Calculated properties

BaHgSn2 (space group Cmcm, orthorhombic)
functional: r2SCAN+rVV10
E_form: -0.55 eV atom⁻¹

SnV3O8 (space group P1)
functional: Boltzmann equation in r2SCAN+U
relative contribution of phonon coherences to the lattice thermal conductivity at room temperature (BTE, r2SCAN+U): 4.00 %
average frequency-normalised phonon broadening at room temperature from r2SCAN+U Boltzmann transport calculations: 1.30 %

AgCdGaTe3 (space group C2221, orthorhombic)
functional: HSE06 hybrid DFT
cell volume per atom: 32.3 Å^3/atom

PbHfS3 (space group Pnma, orthorhombic)
functional: HSE06+D3
cell volume per atom: 22.4 Å^3/atom
lab value: volume 23.40 Å³/atom (diffraction)

CN(100) surface (space group Pnnm, orthorhombic)
functional: r2SCAN meta-GGA
work function φ: 5.66 eV

Ca2Rh12Sb7(10-10) surface (space group P-6, hexagonal)
functional: r2SCAN meta-GGA
surface formation energy: 1.24 J/m^2

Cs2Sn2O3 (space group Pnma, orthorhombic)
functional: perturbation theory (r2SCAN)
ε_∞ (AMSET input): 3.8

RuBe4(010) surface (space group Cmcm, orthorhombic)
functional: DFT (PBEsol)
surface formation energy: 2.33 J/m^2